Simulation summary

ordered AlAs0.875Sb0.125 (space group No. 6), ε_[010] = +1.2%, uniaxial
functional: r2SCAN
V/N: 23.8 Å³/atom

MnVS4 (space group No. 65)
functional: PBE
remark: doubtful
V/N: 17.5 Å³/atom

HfSeS (space group P-3m1), -3% biaxial strain in the (0001) plane
functional: PET-OMat-S+D3(BJ) (machine-learned potential)
V/N: 21.8 Å³/atom

Al (space group R-3m)
functional: PBEsol
V/N: 23.2 Å³/atom
expt.: Al (Fm-3m): volume 16.60 Å³/atom (diffraction)

RuBi2 (space group No. 58)
functional: r2SCAN
V/N: 24.1 Å³/atom

Al6NP2As3 (space group No. 156)
functional: LDA
V/N: 19.3 Å³/atom

Co3Au (space group Pm-3m), +3% uniaxial strain along [111]
functional: PET-OMat-S (machine-learned potential)
V/N: 12.9 Å³/atom

ScB3N4 (space group No. 6)
functional: rev-vdW-DF2
V/N: 8.2 Å³/atom

Li2Mg (space group Cmcm)
functional: PET-OMat-S (machine-learned potential)
V/N: 20.3 Å³/atom

InAl2GaAs3Sb (space group No. 1), P1 ordering, 58% unlike pairs
functional: PET-MAD-S 1.6 (machine-learned potential)
V/N: 25.8 Å³/atom

RbInS2 (space group No. 194)
functional: PBEsol
V/N: 24.8 Å³/atom
expt.: RbInS2 (C2/c): volume 29.33 Å³/atom (diffraction)

HfTi2NbO8 (space group No. 65)
functional: CHGNet 0.3.0 (machine-learned potential)
V/N: 11.6 Å³/atom

CaCu2SnSe4 (space group I-4)
functional: MACE-MPA-0 (machine-learned potential)
V/N: 26.5 Å³/atom

In2GaP3 (space group No. 44)
functional: PBEsol
V/N: 23.5 Å³/atom

KCdSb (space group P4/nmm), +1% biaxial strain in the (001) plane
functional: PET-OMat-S (machine-learned potential)
V/N: 33.7 Å³/atom

kesterite-type CZTSe, -0.75% biaxial strain parallel to (001)
functional: PBE+D3(BJ)
V/N: 23.5 Å³/atom
expt.: unstrained Cu2ZnSnSe4 (I-42m): volume 22.93 Å³/atom (diffraction)